Simulation summary

| Compound | Symmetry | Case | Theory | Remark | Electron affinity [eV] | experiment |
|---|---|---|---|---|---|---|
| MgGeTi2O6 | - | sheet | PBEsol | doubtful | 4.17 | - |
| InN | - | (10-10) film, around 12 angstroms thick, outermost indium swapped out for gallium | r2SCAN | - | 5.07 | - |
| Al3PAsSb | Cm | (010) surface, 8.2 Å film | HSE06@PBE | - | 3.99 | - |
| BiSeI | Pnma | (010)-oriented surface, 4.2 Å slab | PBE | - | 3.96 | BiSeI (Pnma): electron affinity 4.1 eV (film, UPS ionisation energy minus the measured optical gap) |
| ZrNF | P21/c | (001)-oriented surface, 10.6 Å slab | HSE06@PBE | - | 1.22 | - |
| PdPtF6 | R-3 | (11-20)-oriented surface, 7.9 Å slab | PBEsol | - | 7.72 | - |
| marcasite-type FeP2 | Pnnm | (010)-oriented surface, 11.3 Å slab | PBE | doubtful | 5.09 | - |
| AlAs | - | (110) film, around 10 angstroms thick, outermost arsenic swapped out for antimony | PBE | - | 4.44 | - |